DFT results

Ge2Si3C2 (Cm, no. 8)
functional: PBEsol
density of states within about 0.4 eV of the Fermi level: 0.184 states/eV per atom

C15 NbCr2 (Fd-3m, no. 227), point defect Sn(Cr), 1 of 16 replaced
functional: PBEsol
density of states within about 0.4 eV of the Fermi level: 1.002 states/eV per atom

Pd3Au3In2 (Pmmm, no. 47)
functional: vdW-DF3-opt1
density of states within about 0.4 eV of the Fermi level: 0.330 states/eV per atom

Mg2Ni3B (R-3m, no. 166), point defect B(i)^0, calculated in a cell of 24 atoms
functional: PBEsol
density of states within about 0.4 eV of the Fermi level: 0.415 states/eV per atom

Ba2GaAsP (Pmmn, no. 59)
functional: SCAN+rVV10
density of states within about 0.4 eV of the Fermi level: 0.298 states/eV per atom

HfZr3Sn2N2 (P3m1), neutral Zr-on-Hf antisite, 32-atom cell
functional: TPSS
remark: doubtful
density of states within about 0.4 eV of the Fermi level: 0.475 states/eV per atom

YZr2N3 (P-3m1), Sn substituting for Zr, 1 in 8
functional: HSE06
density of states within about 0.4 eV of the Fermi level: 0.216 states/eV per atom

GaAl3N2As2 (P3m1, no. 156), point defect V(N)^0 (next to 4 Al), calculated in a cell of 32 atoms
functional: r²SCAN
density of states within about 0.4 eV of the Fermi level: 0.164 states/eV per atom

Nb10Ga6C (P-31m, no. 162), point defect Si(Ga), 1 of 12 replaced
functional: r2SCAN+SOC
density of states within about 0.4 eV of the Fermi level: 0.479 states/eV per atom

NaGaTe2 (C2/m, no. 12)
functional: WC
density of states within about 0.4 eV of the Fermi level: 0.377 states/eV per atom

LaAuSi (P63/mmc, no. 194)
functional: HSE06
density of states within about 0.4 eV of the Fermi level: 0.383 states/eV per atom
shear modulus (Hill average): 48.73 GPa
Young's modulus (Hill average): 124.6 GPa
elastic constant C11: 186.7 GPa
elastic constant C12: 63.71 GPa
elastic constant C13: 63.89 GPa

MgHfFe4 (F-43m, no. 216), point defect Ni(Fe), 1 of 16 replaced
functional: r²SCAN
density of states within about 0.4 eV of the Fermi level: 0.726 states/eV per atom
spin polarisation near the Fermi level: -43.52 %
net spin moment of the cell: 30.63 μB
largest spin moment on one atom: 2.453 μB

Ti3Mn8Al (P3m1), Zr substituting for Ti (next to 3 Al, 12 Mn and 1 Ti), 1 in 9
functional: r²SCAN
density of states within about 0.4 eV of the Fermi level: 1.055 states/eV per atom

V3W5 (Im-3m, no. 229), point defect Sn(V), 1 of 12 replaced
functional: r²SCAN
density of states within about 0.4 eV of the Fermi level: 0.678 states/eV per atom

BaLa2Pt (R-3m, no. 166), point defect H(i)^0, calculated in a cell of 28 atoms
functional: r²SCAN
density of states within about 0.4 eV of the Fermi level: 1.353 states/eV per atom

LuFe2 (P63/mmc, no. 194)
functional: PBEsol
density of states within about 0.4 eV of the Fermi level: 1.024 states/eV per atom
spin polarisation near the Fermi level: -2.06 %
largest spin moment on one atom: 1.595 μB
experimental value: LuFe2 (Fd-3m): ordered moment = 1.69 μB (polycrystal, for Fe, 4.2 K, 57Fe spin-echo NMR)

MgNiP (P63/mmc, no. 194)
functional: TPSS
density of states within about 0.4 eV of the Fermi level: 0.473 states/eV per atom

Y4AlS3 (Cmmm), In substituting for Al, 1 in 4
functional: HSE06
density of states within about 0.4 eV of the Fermi level: 0.300 states/eV per atom

Ni3Co (P63/mmc, no. 194)
functional: LDA
density of states within about 0.4 eV of the Fermi level: 1.477 states/eV per atom
spin polarisation near the Fermi level: -69.09 %
largest spin moment on one atom: 1.658 μB
experimental value: Ni3Co (Fm-3m): ordered moment = 1.9 μB (for Co, neutron diffraction)

AgAu5O4 (C2/m, no. 12)
functional: PBEsol
density of states within about 0.4 eV of the Fermi level: 0.413 states/eV per atom
energy of mixing from Ag3O2 and Au3O2 in the R-3m structure: -15.29 meV/atom

Mg2Pd3As2 (C2/m), neutral As vacancy, 28-atom cell
functional: LAK
density of states within about 0.4 eV of the Fermi level: 0.362 states/eV per atom

Y8C3NS4 (R-3m, no. 166)
functional: HSE06
density of states within about 0.4 eV of the Fermi level: 0.128 states/eV per atom

Mn (Cmcm)
functional: LDA
density of states within about 0.4 eV of the Fermi level: 1.323 states/eV per atom

La3CuAl3Si2 (P31m, no. 157), point defect Ga(Si), 1 of 6 replaced
functional: r2SCAN+SOC
density of states within about 0.4 eV of the Fermi level: 0.453 states/eV per atom

Hf3GaC (Cmcm, no. 63), point defect Hf(Ga)^0, calculated in a cell of 30 atoms
functional: r²SCAN
density of states within about 0.4 eV of the Fermi level: 0.502 states/eV per atom

CaRh3Sn2 (P6mm), Ta substituting for Ca, 1 in 6
functional: r²SCAN
density of states within about 0.4 eV of the Fermi level: 0.463 states/eV per atom

HfTi2MoN4 (P-3m1, no. 164), point defect V(N)^0 (next to 3 Mo and 3 Ti), calculated in a cell of 32 atoms
functional: PBEsol
density of states within about 0.4 eV of the Fermi level: 0.542 states/eV per atom

MgFePd6 (P4/mmm, no. 123), point defect Cd(Mg), 1 of 4 replaced
functional: PBEsol
density of states within about 0.4 eV of the Fermi level: 0.860 states/eV per atom
spin polarisation near the Fermi level: -12.94 %
net spin moment of the cell: 16.64 μB
largest spin moment on one atom: 3.251 μB

ZrCu4Zn (F-43m, no. 216)
functional: HSE06
density of states within about 0.4 eV of the Fermi level: 0.265 states/eV per atom

HfTi5C2N4 (Pmm2, no. 25), point defect Zr(Ti) (site 5 of 5), 1 of 20 replaced
functional: r2SCAN+rVV10
density of states within about 0.4 eV of the Fermi level: 0.338 states/eV per atom

Fe3Co3Ni4 (P3m1, no. 156)
functional: rVV10
density of states within about 0.4 eV of the Fermi level: 1.188 states/eV per atom
spin polarisation near the Fermi level: -32.54 %
largest spin moment on one atom: 2.268 μB

Pt3AgCu2Al2 (Pmmm)
functional: r²SCAN
density of states within about 0.4 eV of the Fermi level: 0.242 states/eV per atom